Computed values

When AlN (P63mc) at ambient pressure is measured, the band gap is 6.02 eV (298 K, direct). According to GW (G₀W₀@PBE), 2H-AlN (at 2.5 GPa) has a theoretical band gap of 5.89 eV. According to DFT-LDA, BiInS2Te [Imm2] (at 1 GPa) has a theoretical band gap of 0.88 eV. According to GGA-PBEsol, In4GaPAs4 [I4mm] has a theoretical band gap of 0.00 eV. According to r²SCAN, Zr3TiO8 [C222] has a theoretical band gap of 3.31 eV. Experimentally, RbF (Fm-3m) has an optical gap of 9.5 eV (lowest absorption peak). At the GW (G₀W₀@LDA) level, rocksalt RbF [No. 225] shows a theoretical band gap of 8.99 eV. At the PBE0@PBE level, monoclinic SnMgO2 [No. 11] (-1.5% biaxial strain in the (001) plane, other dimensions held) shows a theoretical band gap of 3.18 eV. When unstrained Cs2TeCl6 (Fm-3m) is measured, the optical gap is 3.15 eV (powder, 300 K, UV-vis absorption). At the HSE level, vacancy-ordered double perovskite Cs2TeCl6 [No. 225] (-2.4% uniaxial strain along [110], other dimensions held) shows a theoretical band gap of 3.53 eV. At the HSE06@PBE level, GaBP2 [R3m] (-1% uniaxial strain along [0001]) shows a theoretical band gap of 1.16 eV.